Simulation summary

ordered In0.5Ga0.5N (space group Pmc21), -1.5% [010] uniaxial strain by PET-MAD-S 1.6 (machine-learned potential) -> volume per atom 13 Å^3/atom
ordered Sc0.75In0.25N (space group C2/m), 42% unlike-species pairs, C2/m ordering by DFT-r2SCAN -> length of lattice vector a 11.17 Å, lattice constant b 6.437 Å, c-axis length 5.559 Å, ρ 5.388 g/cm3, mean distance to the closest neighbouring atom 2.241 Å
In2AlAs2Sb (space group P3m1) by rSCAN -> enthalpy of formation -0.3 eV/atom
ordered ZnS0.5Se0.5 (space group R3m), +2.4% uniaxial deformation along [0001], cell otherwise fixed by DFT-PBEsol (remark: doubtful) -> average high-frequency dielectric constant 6.779, static refractive index n(0) averaged over directions 2.604
Ag2SnCl6 (space group Fm-3m) by DFT-PBEsol -> lowest zone-centre optic mode frequency (negative when imaginary) -133.9 cm-1
ordered W0.5Mo0.5S2 (space group P-6m2), +1% [0001] uniaxial strain by PET-OMAD-S+D3(BJ) (machine-learned potential) (remark: without LO-TO splitting) -> ω_max(Γ) 468 cm-1
LaBe (space group Pm-3m) by DFT-PBEsol -> ρ 5.478 g/cm3, mean distance to the closest neighbouring atom 3.077 Å, length of lattice vector a 3.553 Å, average of the 8 shortest interatomic distances from the Be site 3.077 Å
GaB5N5P (space group Amm2) by PBE+D3 -> calculated bandgap 0.7 eV
ordered W0.5Mo0.5Se0.75Te1.25 (space group Pm), +1.5% biaxial strain parallel to (001) by r²SCAN+D3(BJ) -> density of electronic states g(E) within roughly 0.4 eV on either side of the Fermi level 0.267 states/eV per atom, E_strained − E_unstrained 6.014 meV atom⁻¹, mean biaxial stress (tension positive) 2.639 GPa
CdMn2SiO6 (space group P-3m1) by MACE-MPA-0 (machine-learned potential) (remark: not the ground state) -> volume per atom 11 Å^3/atom
SnCdSeTe (space group R3m), on the lattice of SnGeSeTe by DFT (LDA) -> density of electronic states g(E) within roughly 0.2 eV on either side of the Fermi level 0.154 states/eV per atom, average electron speed at the Fermi level 4.889 10⁵ m/s
BaBi2HfO6 (space group R32) by DFT-PBE -> directionally averaged hole effective mass (harmonic mean) 0.551 m0
ordered Hf0.5Ti0.5IrSi2 (space group Pm) by PET-MAD-S 1.6 (machine-learned potential) -> enthalpy of formation -0.5 eV/atom
scandium aluminate (space group R32), under 4 GPa pressure by DFT-PBEsol -> volume per atom 10 Å^3/atom; vs experiment: ScAlO3 (Pnma) at ambient pressure: volume = 9.30 Å³/atom (diffraction)
ruthenium (space group Im-3m), under 4 GPa pressure by GFN1-xTB (tight binding) -> volume per atom 15 Å^3/atom; vs experiment: Ru (P63/mmc) at ambient pressure: volume = 13.55 Å³/atom (diffraction)
MgGdCo4 (space group F-43m) by PET-OMat-S (machine-learned potential) (remark: not the ground state; without LO-TO splitting) -> ω_max(Γ) 263 cm-1
ScPtAgGa (space group F-43m) by MACE-MPA-0 (machine-learned potential) -> enthalpy of formation -0.6 eV/atom
TiSn3Te8 (space group P-3m1) by r²SCAN+rVV10 -> density of electronic states g(E) within roughly 0.4 eV on either side of the Fermi level 0.542 states/eV per atom
ordered HfSnSe0.5S3.5 (space group P1), +1.5% biaxial strain in (001), no Poisson relaxation by DFT-PBEsol -> E_strained − E_unstrained 4.935 meV atom⁻¹, mean biaxial stress (tension positive) 2.634 GPa
ordered Hf0.5Zr0.5GeO4 (space group P2), -1% biaxial strain parallel to (100) by HSE06@PBE -> calculated bandgap 5.5 eV
cubic double perovskite BYNO by DFT-r2SCAN (remark: without LO-TO splitting) -> ω_max(Γ) 808 cm-1; vs experiment: highest zone-centre phonon = 806 cm⁻¹ (powder, Raman)
manganese disulfide (space group Pnnm), +4.5% biaxial strain parallel to (001) by RPBE -> largest atomic spin magnetic moment 1.641 μ_B; vs experiment: unstrained MnS2 (Pa-3): ordered moment = 5 μB (for Mn, 4.2 K)
InCo3BiS2 (space group R-3m), +1.5% biaxial strain in the (0001) plane by DFT-PBEsol -> out-of-plane strain normal to (0001) -0.855 %
NbMoN2 (space group Pmm2) by DFT-PBEsol -> density of electronic states g(E) within roughly 0.2 eV on either side of the Fermi level 0.388 states/eV per atom